DFT results

PET-OMAD-S (machine-learned potential) gives HgZnTe2 (R3m) a wavenumber of the lowest-lying optical phonon at the Brillouin zone centre (negative if imaginary) of 25.16 cm⁻¹. PET-OMAD-S (machine-learned potential) predicts that PdAu7 (Cmmm) (-3% uniaxial strain along [100]) has a volume per atom of 17 Å³/atom. DFT (LDA) gives Sc$_{2}$GaAlN$_{4}$ (#160) (at 9 GPa) an average electron effective mass of 0.34 m0. PET-MAD-S 1.6 (machine-learned potential) gives Ru$_{2}$PS$_{2}$Br (#4) (+1.5% (001) biaxial strain) a volume per atom of 17 Å³/atom. DFT-PBE predicts that PtPb2 (P31m) has an average nearest-neighbor distance of 2.853 Å, a lattice constant a of 6.657 Å, a length of lattice vector c of 6.202 Å and an average of the 3 shortest interatomic distances from the Pb site of 2.867 Å. revTPSS gives VO2 (Pmc21) (remark: not the ground state) a volume per atom of 11 Å³/atom. Experimentally, VO2 (P21/c) has a volume of 9.79 Å³/atom (diffraction). PET-OMat-S (machine-learned potential) predicts that Cd$_{3}$Hg$_{3}$Zn$_{2}$Se$_{8}$ (#35) has a wavenumber of the lowest-lying optical phonon at the Brillouin zone centre (negative if imaginary) of 22.10 cm⁻¹. Stillinger-Weber (force field) gives ZnS (#186) (+2% (0001) biaxial strain) a volume per atom of 20 Å³/atom. In experiments on unstrained ZnS (16-layer polytype, P63mc), the volume is 19.78 Å³/atom (diffraction). DFT-PBE predicts that HfV3Si4 (Pm) has a near-Fermi-level density of states (DOS, window half-width ≈ 0.2 eV) of 0.775 states/eV per atom. DFT-PBEsol gives L12 Fe$_{3}$Ni (-3.6% (111) biaxial strain) a volume per atom of 10 Å³/atom. DFT-r2SCAN predicts that Ta$_{2}$O$_{5}$ (#65) has a wavenumber of the lowest-lying optical phonon at the Brillouin zone centre (negative if imaginary) of -34.35 cm⁻¹. r2SCAN+SOC predicts that ThGa$_{2}$C (#166) has a formation enthalpy of 0.0 eV atom⁻¹. PET-OMat-S (machine-learned potential) predicts that PtInAl (F-43m) (+1.2% biaxial strain in the (001) plane) has a volume per atom of 20 Å³/atom. PBE+D3 predicts that Cd$_{3}$Be$_{3}$S$_{4}$Se$_{2}$ (#156) has a calculated minimum direct band gap of 0.948 eV. DFT-PBE gives beta-quartz GeO$_{2}$ (#180) a volume per atom of 17 Å³/atom. As measured, GeO2 (P42/mnm) has a volume of 9.22 Å³/atom (diffraction). GLLB-SC predicts that ScInGa2O6 (R3) (+1.5% biaxial strain in the (0001) plane) has a calculated E$_{g}$ of 4.8 eV. rev-vdW-DF2 predicts that NiAg (Pm-3m) (remark: doubtful: it includes the strain energy of another functional's geometry) has a formation enthalpy of 0.3 eV atom⁻¹. DFT-PBEsol predicts that HfTa$_{3}$Si$_{4}$ (#6) has a calculated density of 11.23 g cm⁻³, an average nearest-neighbor distance of 2.509 Å, a lattice constant a of 5.019 Å, a unit-cell parameter b of 3.783 Å, a length of lattice vector c of 6.492 Å and a β angle of the conventional unit cell of 90.54 deg. rSCAN gives PbAlS$_{2}$F (#123) (shear strain of +6.75% between the [001] and [100] directions) a calculated minimum direct band gap of 0.940 eV. DFT (LDA) gives ordered ZrSi$_{0.5}$Ge$_{0.5}$ (#31) (-2% (001) biaxial strain) a volume per atom of 17 Å³/atom. DFT (LDA) gives ScYN2 (C2/m) a calculated density of 5.377 g cm⁻³, an average nearest-neighbor distance of 2.269 Å, a lattice constant a of 10.87 Å, a unit-cell parameter b of 3.280 Å, a length of lattice vector c of 5.697 Å and a β angle of the conventional unit cell of 100.1 deg. DFT-PBE gives 2H-Si$_{0.5}$Ge$_{0.5}$ (ε_[11$\bar{2}$0] = -4.5%, uniaxial) a volume per atom of 21 Å³/atom. LAK predicts that BiTaSe$_{4}$ (#187) has a near-Fermi-level density of states (DOS, window half-width ≈ 0.2 eV) of 0.695 states/eV per atom. rev-vdW-DF2 predicts that PdBrI (#160) has a near-Fermi-level density of states (DOS, window half-width ≈ 0.4 eV) of 1.187 states/eV per atom. DFT-r2SCAN predicts that PtSTe (#156) has a near-Fermi-level density of states (DOS, window half-width ≈ 0.2 eV) of 0.225 states/eV per atom and a ⟨v$_{F}$⟩ of 4.585 10⁵ m/s. DFT (LDA) predicts that an isolated sheet of Ge$_{2}$PBr (under an in-plane biaxial strain of -2%) (remark: without LO-TO splitting) has a highest optical phonon frequency at Γ of 382 cm⁻¹. PET-OMat-S (machine-learned potential) predicts that Zr$_{2}$Fe$_{4}$SnC (#123) has a volume per atom of 13 Å³/atom. PBEsol+D3(BJ) gives ordered Mg$_{0.5}$Zn$_{0.5}$O (#26) (ε_[100] = +3%, uniaxial) an ε$_{∞}$ (isotropic average) of 3.747 and an orientationally averaged refractive index in the long-wavelength limit of 1.936. MACE-MPA-0 (machine-learned potential) predicts that Sr$_{2}$TiRuO$_{6}$ (#87) (+0.8% (001) biaxial strain) has an energy relative to the unstrained structure of 1.155 meV/atom and an average in-plane stress (σ$_{xx}$ + σ$_{yy}$)/2 (tensile > 0) of 1.841 GPa. DFT-PBE gives 4H-SiC (P63mc) (+1.5% biaxial strain in the (0001) plane, other dimensions held) an energy relative to the unstrained structure of 8.310 meV/atom and an average in-plane stress (σ$_{xx}$ + σ$_{yy}$)/2 (tensile > 0) of 8.270 GPa. DFT-PBEsol predicts that KLiTa2O6 (R3) has a calculated E$_{g}$ of 2.8 eV. DFT-PBE predicts that Sn$_{2}$Ge$_{3}$Pb$_{3}$ (#156) has a volume per atom of 34 Å³/atom.